Simulation summary

Ta2BSe2 (space group R-3m, No. 166); r²SCAN+rVV10; formation energy -0.91 eV atom⁻¹
germanium(IV) sulfide (GeS2) (space group I-42d, No. 122); DFT (r2SCAN); calculated band gap 2.96 eV [lab value: GeS2 (phase not stated): band gap = 3.4 eV]
schafarzikite-type zinc antimonite; r²SCAN+rVV10; net spin moment 0.00 Bohr magnetons per atom
ordered Hg0.25Zn0.75Te (space group P-43m, No. 215); r²SCAN+rVV10; net spin moment 0.00 Bohr magnetons per atom
Pb2Bi2HgSe5 (space group R-3m); DFT (r2SCAN); volumetric mass density 7.75 g/cc; decomposition energy ΔEd (compound minus competing phases) 22 meV per atom; cohesive energy (E_coh) 2.79 eV atom⁻¹
Ti2VB4C (space group R-3m); DFT (r2SCAN); average volume per atom 8.6 A^3/atom
CrSeCl (space group Pmmn); DFT (r2SCAN); effective electron mass mn* in the direction of lowest mass 0.23 m_e; m*e along the heaviest axis 14.05 m_e; electron DOS mass 2.08 m_e; energy of the next band above the CBM at the same k-point, relative to the CBM 0.19 eV; minimum interband spacing to the next-higher band over near-edge electron states 0.00 eV; hole effective mass in the lightest direction 0.27 m_e
BeGeN2 (space group P-4m2, No. 115); hybrid DFT (HSE06); calculated band gap 4.34 eV [lab value: BeGeN2 (Pmc21): band gap = 4.9 eV (powder, diffuse reflectance)]